DFT-r2SCAN predicts that TiHf2Se6 (P-3m1) (remark: doubtful: it includes the strain energy of another functional's geometry) has an E_form of -1.5 eV/atom.

DFT-PBE predicts that BaCd3Te4 (Pm-3m) has an E_form of -0.5 eV/atom.

DFT (LDA) gives NbRuBa2O6 (Fm-3m) (remark: doubtful: it includes the strain energy of another functional's geometry) an E_form of -2.8 eV/atom.

In the lab, CrLaO3 (Pnma) shows a formation enthalpy of -1536 kJ/mol (298.15 K, from solid-state cell emf measured at 875-1175 K). DFT (LDA) predicts that cubic perovskite CrLaO3 (remark: not the ground state; doubtful: it includes the strain energy of another functional's geometry) has an E_form of -3.0 eV/atom.

DFT-r2SCAN gives HfTi3Si4 (Pmm2) (remark: doubtful: it includes the strain energy of another functional's geometry) an E_form of -0.5 eV/atom.

SevenNet-0 (machine-learned potential) gives K5NCl2 (P4/mmm) an E_form of -0.8 eV/atom.

As measured, CdCl2 (R-3m) has a formation enthalpy of -391.5 kJ/mol (298 K). DFT (LDA) gives CdCl2 (Fm-3m) an E_form of -1.1 eV/atom.

DFT-PBE gives TiV2Si2C5 (R3m) an E_form of -0.1 eV/atom.

DFT-PBE predicts that Al3In3P5As (Pmm2) has an E_form of -0.4 eV/atom.

PBE+U gives FeMnBaO4 (Cmc21) an E_form of -2.2 eV/atom.

DFT-PBEsol gives ZrPbO3 (I4/m) an E_form of -2.5 eV/atom.

DFT (LDA) predicts that Hf2NS (Pmm2) has an E_form of -1.7 eV/atom.

LAK predicts that ordered W0.75Mo0.25S1.25Se0.75 (Pm) (remark: doubtful: it includes the strain energy of another functional's geometry) has an E_form of -0.7 eV/atom.

TPSS gives ordered In0.8Al0.2P0.8As0.2 (Cm) (remark: doubtful: it includes the strain energy of another functional's geometry) an E_form of -0.3 eV/atom.

DFT-PBEsol predicts that GaAuSeTe (I212121) has an E_form of -0.2 eV/atom.

DFT-PBEsol predicts that TiSiC2 (P63mc) has an E_form of -0.1 eV/atom.